Calculated properties

Task: estimate the r2SCAN meta-GGA result for Ti4PtZn [Cmmm] (lattice fixed to that of Hf4PtZn).
Answer: electronic density of states near the Fermi level (within about 0.2 eV) 0.917 states/eV per atom

Q: What does WC give for Zr2VC3 [I4/mmm]?
A: The electronic density of states near the Fermi level (within about 0.2 eV) is 0.408 states/eV per atom.

Q: What does r2SCAN meta-GGA give for MnFe2In [Fm-3m]?
A: The cell volume per atom is 15 A^3/atom.

Task: estimate the r2SCAN meta-GGA result for alpha-SnS [Pnma].
Answer: cell volume per atom 26 A^3/atom
In experiments on it, the volume is 24.54 Å³/atom (diffraction).

Task: estimate the SevenNet-l3i5 (machine-learned potential) result for YAlSi2 [P-3m1].
Answer: elastic constant C44 33.66 GPa, ν (Hill average) 0.390, longitudinal sound velocity vl (polycrystalline) 5.432 km/s, polycrystalline transverse sound velocity 2.304 km/s and Debye temperature from elastic constants 286.4 K

Q: What does r2SCAN meta-GGA give for Ti4C2SiSn [P-6m2]?
A: The ρ is 5.422 g/cm3, the average distance from each atom to its closest neighbor is 2.298 Å, the lattice parameter a is 3.111 Å, the cell parameter along the c axis is 13.24 Å and the mean distance d_avg of the 3 nearest atoms from the Ti site is 2.130 Å.

Q: What does r2SCAN meta-GGA give for Ba4SnSiTe8 [Pm]?
A: The E_f is -1.3 eV atom⁻¹.

Q: What does DFT (PBEsol) give for BaAgZnAl2 [Imm2]?
A: The cell volume per atom is 22 A^3/atom.

Task: estimate the r2SCAN meta-GGA result for L12 Pd3Au [Pm-3m].
Answer: electronic density of states near the Fermi level (within about 0.2 eV) 1.190 states/eV per atom, polarization-averaged intraband plasma energy 6.405 eV and ρ0λ averaged over transport directions 6.932 10⁻¹⁶ Ω m²

Q: What does r2SCAN meta-GGA give for CsRbSn2O3 [R-3m] (at 4.5 GPa)?
A: The lowest zone-centre optic mode frequency (negative when imaginary) is 74.89 cm-1.

Q: What does r2SCAN meta-GGA give for NaBiTe2 [R3m]?
A: The E_f is -0.6 eV atom⁻¹.

Task: estimate the DFT (PBEsol) result for Ag2TeS [Cmc2_1].
Answer: electronic density of states near the Fermi level (within about 0.2 eV) 0.161 states/eV per atom, arithmetic mean of the Voigt and Reuss shear moduli 12.14 GPa, VRH Young's modulus 34.00 GPa, ν (Hill average) 0.400, longitudinal sound velocity vl (polycrystalline) 3.319 km/s and polycrystalline transverse sound velocity 1.356 km/s

Q: What does AM05 give for CaMnS2O8 [C2/m] (remark: doubtful: it includes the strain energy of another functional's geometry)?
A: The E_f is -1.8 eV atom⁻¹.

Q: What does MACE-MPA-0 (machine-learned potential) give for B3PAsSb [P3m1] (+1.6% axial strain in the [0001] direction)?
A: The cell volume per atom is 15 A^3/atom.

Task: estimate the RPA@r2SCAN result for ZrTi3F8 [R3m].
Answer: mixing enthalpy with respect to R3m TiF2 and R3m ZrF2 14.87 meV/atom

Q: What does HSE06 hybrid DFT give for Ca3AlN [Pm-3m] (lattice fixed to that of Ca3GaN)?
A: The lowest zone-centre optic mode frequency (negative when imaginary) is 159.7 cm-1.